Calculated properties

With DFT (PBE), we obtain for a sheet of WSeTe (remark: doubtful) an electron affinity (EA) of 3.92 eV. Calculations on the (110) surface of zinc-blende GaP (F-43m) (3.8 Å film) with r2SCAN meta-GGA yield an electron affinity (EA) of 3.70 eV. Experimentally, it has an electron affinity of 3.74 eV ((110) face, photoemission ionisation energy less the band gap). With DFT (PBE), we obtain for the (001) surface of rock-salt sodium iodide (12.8 Å film) an electron affinity (EA) of 2.32 eV. Experimentally, NaI (Fm-3m) has an electron affinity of 1.5 eV. Calculations on the (10-10) surface of 4H-zinc sulfide (10.0 Å film) with HSE06@PBE yield an electron affinity (EA) of 3.63 eV. In experiments on ZnS (cubic, F-43m), the electron affinity is 3.9 eV (298 K). Calculations on the (11-20) surface of Cu2 In1 O4 Sc1 (P-3m1) (6.4 Å film) with WC yield an electron affinity (EA) of 3.71 eV. Calculations on the (110) surface of InN (indium nitride) (F-43m) (5.4 Å film) with PBE+rVV10L yield an electron affinity (EA) of 4.58 eV. When InN (P63mc) is measured, the electron affinity is 5.8 eV (approximate). Calculations on a sheet of ScHO2 (Cmc21) (3 layers) with HSE06 hybrid DFT yield an electron affinity (EA) of 0.89 eV. With DFT (PBEsol), we obtain for the (100) surface of In1 N4 Sc2 Y1 (I-4m2) (4.6 Å film) an electron affinity (EA) of 2.64 eV. With HSE06@PBE, we obtain for a two-dimensional crystal of Sb2 Se1 Te2 (R3m) (1 layer) (remark: doubtful) an electron affinity (EA) of 4.34 eV. Calculations on the (100) surface of HfSiO₄ (hafnium silicate) (P-42₁m) (6.7 Å film) with DFT (PBE) yield an electron affinity (EA) of 4.14 eV. Calculations on the (010) surface of ScAl3N4 (Cm) (8.0 Å film) with optB88-vdW yield an electron affinity (EA) of 2.43 eV. With RPBE, we obtain for a (0001) film of Al2O3 (about 9 Å thick, with Ga for the outermost Al) an electron affinity (EA) of 2.20 eV. With DFT (PBE), we obtain for the (100) surface of monoclinic gallium oxide (11.9 Å film) an electron affinity (EA) of 4.75 eV. Measurements on it find an electron affinity of 4 eV (single crystal, (100) face, photoemission spectroscopy). With HSE06 hybrid DFT, we obtain for a sheet of Sb2Te3 (R-3m) (1 layer) an electron affinity (EA) of 4.09 eV. With optB88-vdW, we obtain for a (10-10) film of GaAl5N6 (about 9 Å thick ({11-20} on the underlying hexagonal axes)) an electron affinity (EA) of 3.21 eV. With revTPSS, we obtain for a thin film exposing the (110) face of BaTe (barium telluride) (about 10 Å thick, with Pb for the outermost Ba) an electron affinity (EA) of 4.44 eV. Calculations on a two-dimensional crystal of α-tin monoxide (P4/nmm) (1 layer) with DFT-LDA yield an electron affinity (EA) of 2.73 eV. In experiments on SnO (P4/nmm), the electron affinity is 3.8 eV (printed film about 4 nm thick, UPS). With r2SCAN+D4, we obtain for a two-dimensional crystal of Bi1 Sb1 Se2 Te1 (R3m) (3 layers) (remark: doubtful) an electron affinity (EA) of 4.67 eV. Calculations on a sheet of GeAsSe (Pnna) (3 layers) with DFT-LDA yield an electron affinity (EA) of 3.94 eV. Calculations on the (11-20) surface of AgAlTe₂ (silver aluminum telluride) (P3m1) (8.8 Å film) with DFT (PBE) yield an electron affinity (EA) of 4.05 eV. With DFT (PBEsol), we obtain for the (010) surface of ordered Sn₀.₅Si₀.₅O₂ (Cmmm) (16.3 Å film) an electron affinity (EA) of 5.88 eV. Calculations on the point defect Zn_Sb in a sheet of Bi1 Sb1 Se1 Te2 (14.3% Zn) with HSE06 hybrid DFT (remark: doubtful) yield an electron affinity (EA) of 5.58 eV. With DFT (PBE), we obtain for a two-dimensional crystal of Se5 Sn3 Te1 (remark: doubtful) an electron affinity (EA) of 5.36 eV. Calculations on the (11-20) surface of In2AsP (P3m1) (6.3 Å film) with r2SCAN meta-GGA yield an electron affinity (EA) of 4.14 eV.